Simulation summary

Task: estimate the BEEF-vdW result for B2 PdLi (remark: without LO-TO splitting).
Answer: ω_max(Γ) 314 cm^-1

Q: What does r2SCAN meta-GGA give for Nb2V2GeSi (space group P4mm)?
A: The formation energy per atom is -0.60 eV per atom.

Q: What does DFT (PBEsol) give for orthorhombic ordered Ba0.5Sr0.25Ca0.25 (space group Cmm2, no. 35) (remark: doubtful)?
A: The electron-phonon coupling constant λ is 0.260 and the average distance an electron travels between collisions at 300 K is 8.392 nm.

Q: What does r2SCAN meta-GGA give for rhombohedral KBe2BO3F2 (space group R32, no. 155) (under biaxial strain of -0.75% in the (10-10) plane) (remark: without LO-TO splitting)?
A: The ω_max(Γ) is 1322 cm^-1.

Task: estimate the DD-RSH-CAM+SOC result for orthorhombic Cs3H2F (space group Immm, no. 71) (under biaxial strain of -0.75% in the (001) plane).
Answer: calculated band-gap energy 5.42 eV

Task: estimate the DFT (PBEsol) result for hexagonal Ti4AuInC2 (space group P-6m2, no. 187).
Answer: formation energy per atom -0.73 eV per atom

Q: What does DFT-LDA give for dhcp Pd (space group P63/mmc, no. 194) (remark: without LO-TO splitting)?
A: The ω_max(Γ) is 238 cm^-1.

Task: estimate the HISS+SOC result for Rb2Li2Cd2Se3S (space group C2).
Answer: calculated direct gap Eg,dir 2.887 eV

Q: What does MACE-MPA-0 (machine-learned potential) give for cubic TiCu5 (space group F-43m, no. 216)?
A: The Hill shear modulus is 62.36 GPa, the VRH Young's modulus is 162.2 GPa, the elastic tensor component C11 is 202.0 GPa, the elastic tensor component C12 is 101.9 GPa, the elastic tensor component C44 is 72.25 GPa and the Poisson's ratio νH in the Hill approximation is 0.300.

Q: What does DFT (PBEsol) give for monoclinic Li3BrICl (space group Cc, no. 9) (under biaxial strain of +0.75% in the (100) plane)?
A: The E(ε) − E(0) is 0.309 meV atom⁻¹ and the mean in-plane stress (negative in compression) is 0.261 GPa.

Task: estimate the PET-MAD-S 1.6 (machine-learned potential) result for Cu3Ir (space group I4/mmm).
Answer: Hill shear modulus 67.77 GPa, VRH Young's modulus 181.7 GPa, elastic tensor component C11 238.0 GPa, elastic tensor component C12 157.1 GPa, elastic tensor component C13 172.2 GPa and elastic tensor component C33 235.4 GPa

Task: estimate the DFT (PBEsol) result for tetragonal CoNiAl2 (space group P4/mmm, no. 123).
Answer: formation energy per atom -0.63 eV per atom

Task: estimate the HSE06 hybrid DFT result for CdNbCu4 (space group F-43m).
Answer: formation energy per atom 0.17 eV per atom

Task: estimate the r2SCAN meta-GGA result for zinc-blende AlN (pressure: 1.5 GPa).
Answer: mean phonon thermal conductivity κph at a temperature of 300 K 322.4 W/m·K and average lattice thermal conductivity of the isotopically pure crystal at 300 K 323.0 W/m·K
In experiments on AlN (phase not stated) at ambient pressure, the thermal conductivity is 254 W/(m K) (ceramic, 293 K, sintered 24 h at 1900 C with Y2O3, grain boundary phase eliminated, 0.04 wt% O, laser flash).

Task: estimate the HSE06+D3 result for trigonal ScAgTe2 (space group P-3m1, no. 164).
Answer: cell length a 4.175 Å, c lattice constant 6.882 Å, ρ_calc 6.522 g/cm3, mean nearest-neighbor separation 2.944 Å and minimum nearest-neighbour distance for Ag 2.997 Å

Q: What does DFT (PBEsol) give for wurtzite MgTe (under biaxial strain of -0.75% in the (0001) plane)?
A: The minimum optical phonon frequency ω_min at the Γ point (imaginary modes negative) is 35.55 cm^-1, the mean phonon thermal conductivity κph at a temperature of 300 K is 7.859 W/m·K, the phonon thermal conductivity κph in the plane normal to c at 300 K is 7.366 W/m·K, the κL along the c axis at 300 K is 8.845 W/m·K and the average lattice thermal conductivity of the isotopically pure crystal at 300 K is 8.076 W/m·K.

Q: What does DFT (PBEsol) give for cubic Sc3AlIr4 (space group Im-3m, no. 229)?
A: The compression modulus is 198 GPa.

Task: estimate the r2SCAN meta-GGA result for trigonal Ru2NiAl3 (space group P-3m1, no. 164) (under biaxial strain of +1.5% in the (0001) plane).
Answer: cell length a 4.228 Å, c lattice constant 5.040 Å, ρ_calc 7.275 g/cm3, mean nearest-neighbor separation 2.506 Å, minimum first-shell distance around Ni 2.520 Å and maximum first-shell bond length around nickel 2.588 Å

Task: estimate the HSE06 hybrid DFT result for AlB2-type CrB2 (space group P6/mmm).
Answer: average DOS within approximately ±0.2 eV of the Fermi level 0.172 states/eV per atom, spin polarization around the Fermi energy 8.37 % and maximum local spin moment 2.461 Bohr magnetons
In the lab, it shows an ordered moment of 0.5 μB (hexagonal C32 (AlB2-type), single crystal, for Cr, neutron scattering).

Task: estimate the DFT (PBEsol) result for rhombohedral Ti2AlC (space group R-3m, no. 166) (remark: without LO-TO splitting).
Answer: ω_max(Γ) 667 cm^-1

Q: What does PET-MAD-S 1.6 (machine-learned potential) give for La2NSeF (space group C2/m)?
A: The formation energy per atom is -2.74 eV per atom.

Q: What does HSE06 hybrid DFT give for orthorhombic MgY2Rh2 (space group Immm, no. 71) (pressure: 1.5 GPa)?
A: The calculated band-gap energy is 0.00 eV.

Task: estimate the r2SCAN meta-GGA result for trigonal Ba3HfZrTiO9 (space group P3m1, no. 156) (remark: doubtful).
Answer: mh* (harmonic average over directions) 1.264 m_0

Task: estimate the mBEEF result for monoclinic Sn2OBr2 (space group C2/m, no. 12).
Answer: mh* (harmonic average over directions) 0.783 m_0